Computed values

L10 PtFe in P4/mmm, (001) plane strained biaxially by +1.6% by MEAM (force field) (remark: not the ground state) -> atomic volume 13.4 A^3/atom; vs experiment: unstrained PtFe (P4/mmm): volume 13.70 Å³/atom (diffraction)